Simulation summary

Crystal; Symmetry; Case; expt.; Method; Remark; Result
In₃Cd₂NaBa₆; Immm, #71; -; -; PBEsol; -; "ρ 5.299 g cm⁻³; average nearest-neighbor distance 3.592 angstrom; cell parameter a 5.926 angstrom; b-axis length 8.426 angstrom; c-axis length 17.78 angstrom; average distance from Cd to its 8 nearest neighbors 3.588 angstrom"
Nb₆TiZr₂; Fmmm, #69; at 3 gigapascals; -; PBEsol; -; mean density of states in a window of roughly ±0.2 eV centred on EF 1.575 states/eV per atom
ordered Ge₀.₂₅Si₀.₇₅; Pmm2, #25; -; -; TASK; -; theoretical VBM–CBM gap 0.65 eV
Ga₄In₂AsP₃Sb₂; C2, #5; -; -; r²SCAN; -; harmonic average of the effective mass of holes over crystal directions 0.103 m0
ordered Mo₁.₅W₀.₅N; Pmm2, #25; -; -; r²SCAN; -; "cell parameter a 2.876 angstrom; b-axis length 4.191 angstrom; c-axis length 5.964 angstrom; ρ 11.54 g cm⁻³; average nearest-neighbor distance 2.118 angstrom; distance from nitrogen to the closest atom in its first coordination shell 2.111 angstrom"
GaIn₂AsSb₂; P3m1, #156; -; -; PBE0-1/3+SOC; -; mean atomic volume 30.2 Å3/atom
ZnZr₂Ag₂; I4/mmm, #139; -; -; r²SCAN; -; mean atomic volume 18.7 Å3/atom
CrTaSiC₃; P3m1, #156; -; -; RPA@PBEsol; doubtful: it includes the strain energy of another functional's geometry; formation energy from the elements 0.18 eV atom⁻¹
PdMn₂Nb₃; P4/mmm, #123; -; -; r²SCAN; -; "cell parameter a 2.969 angstrom; c-axis length 10.21 angstrom; ρ 9.136 g cm⁻³; average nearest-neighbor distance 2.659 angstrom; average distance from Pd to its 12 nearest neighbors 2.918 angstrom"
Ag₂BaBr₈; I422, #97; ε_[110] = +2%, uniaxial; -; SOGGA; -; mean atomic volume 30.9 Å3/atom
GaV₃O₆; R3, #146; cell parameters taken from ScV₃O₆; -; HISS; -; magnetic moment 0.60 μB per atom
CoNiP; P4/nmm; -; -; PBEsol; doubtful: the average over energy may be far from the value at the Fermi level itself, and can even change the other way; mean density of states in a window of roughly ±0.4 eV centred on EF 0.360 states/eV per atom
BaS2; I4/mcm; +1% biaxial strain in the (001) plane; unstrained BaS2 (C2/c): volume 29.04 Å³/atom (diffraction); PBEsol; -; mean atomic volume 26.9 Å3/atom
Cr₂SiMoC₄; P3m1, #156; -; -; PBEsol; -; lowest zone-center optical phonon frequency (negative if imaginary) 54.93 cm-1
AlSiP; P3m1, #156; biaxially strained by -3% in the (0001) plane; -; PET-MAD-S 1.6+D3(BJ) (machine-learned potential); -; mean atomic volume 19.3 Å3/atom
NaKHOCl; Pm, #6; -; -; r²SCAN; -; mean atomic volume 18.1 Å3/atom
SnCuPdSc; F-43m, #216; -; -; r²SCAN; -; "cell parameter a 6.465 angstrom; ρ 8.203 g cm⁻³; average nearest-neighbor distance 2.799 angstrom"
Bi₃Cd₂Mg₂K; R-3m, #166; -; -; PBEsol; -; mean atomic volume 31.8 Å3/atom
CdZr2N; R-3m; -; -; PET-OMat-S (machine-learned potential); -; "C44 52.63 GPa; Poisson's ratio νH in the Hill approximation 0.267; longitudinal wave velocity of the polycrystalline aggregate 5.067 km/s; polycrystalline transverse sound velocity 2.856 km/s; ΘD (elastic) 363.2 K"
Ge₃Si₄C₇; R3m, #160; -; -; r2SCAN+rVV10+SOC; -; mean atomic volume 11.0 Å3/atom
Ga₄NP₂Sb; P3m1, #156; uniaxial ε_[1-100] = +2%, ε⊥ = 0; -; MACE-MPA-0 (machine-learned potential); -; lowest zone-center optical phonon frequency (negative if imaginary) 42.49 cm-1
Pd₁₀VTa; C2/m, #12; -; -; PBEsol+SOC; -; "mean density of states in a window of roughly ±0.4 eV centred on EF 0.807 states/eV per atom; maximum spin magnetic moment on a single atom 1.082 μ_B; maximum on-site orbital magnetic moment (absolute value) 0.014 μ_B"
TaCu2; I4/mmm; -; -; BEEF-vdW; -; "mean density of states in a window of roughly ±0.2 eV centred on EF 0.807 states/eV per atom; average electron speed at the Fermi level 5.312 10⁵ m/s; direction-averaged ωp 6.889 eV; intraband plasma frequency ωp (E ∥ ab) 7.361 eV; ωp ∥ c 5.830 eV; directionally averaged resistivity–mean free path product 5.979 10⁻¹⁶ Ω m²"
ordered W₁.₅Mo₀.₅Ru; Cmmm, #65; -; -; PBEsol; -; lowest zone-center optical phonon frequency (negative if imaginary) -56.27 cm-1